Computed values

According to DFT-PBEsol, HfTaC2 (space group R-3m) (remark: doubtful: it includes the strain energy of another functional's geometry) has a formation energy per atom of -0.9 eV atom⁻¹.

According to DFT-PBE, LaCo2B2 (space group I4/mmm) (remark: doubtful: it includes the strain energy of another functional's geometry) has a formation energy per atom of -0.5 eV atom⁻¹.

At the DFT-PBEsol level, GeZr2TiO8 (space group C2/m) shows a formation energy per atom of -2.9 eV atom⁻¹.

According to DFT (LDA), Ni2TlAl (space group P4/mmm) has a formation energy per atom of 0.0 eV atom⁻¹.

According to DFT (LDA), WAsI (space group P-6m2) (remark: doubtful: it includes the strain energy of another functional's geometry) has a formation energy per atom of 0.2 eV atom⁻¹.

According to DFT-PBE, ordered KCl0.8I0.2 (space group P4/mmm) has a formation energy per atom of -1.8 eV atom⁻¹.

At the DFT-PBE level, GaSb2P3 (space group I-4m2) shows a formation energy per atom of 0.2 eV atom⁻¹.

At the rev-vdW-DF2 level, VMoTe4 (space group P-6m2) shows a formation energy per atom of -0.3 eV atom⁻¹.

At the PBE+D3(BJ) level, AuSnTeSe (space group R3m) (remark: doubtful: it includes the strain energy of another functional's geometry) shows a formation energy per atom of -0.2 eV atom⁻¹.

At the PET-MAD-S 1.6 (machine-learned potential) level, ordered Sn0.75Si0.75Ge0.5C (space group P3m1) shows a formation energy per atom of 0.5 eV atom⁻¹.

According to MACE-MPA-0 (machine-learned potential), Ag2PbGeSe4 (space group Ama2) has a formation energy per atom of -0.3 eV atom⁻¹.

According to DFT (r2SCAN), PbZnTe2 (space group R-3m) (remark: doubtful: it includes the strain energy of another functional's geometry) has a formation energy per atom of -0.3 eV atom⁻¹.

At the DFT (r2SCAN) level, HfSiO4 (space group P321) shows a formation energy per atom of -3.2 eV atom⁻¹. Experimentally, HfSiO4 (I41/amd) has a formation enthalpy of -2050 kJ/mol (powder, 298 K, drop solution calorimetry).

According to PET-OMAD-S (machine-learned potential), Al7As6Sb (space group I-4m2) has a formation energy per atom of -0.4 eV atom⁻¹.

According to rSCAN, ordered AlTe0.5Se0.5 (space group P-6m2) (remark: doubtful: it includes the strain energy of another functional's geometry) has a formation energy per atom of -0.6 eV atom⁻¹.

At the DFT-PBEsol level, MgMnO3 (space group Pm-3m) shows a formation energy per atom of -1.8 eV atom⁻¹.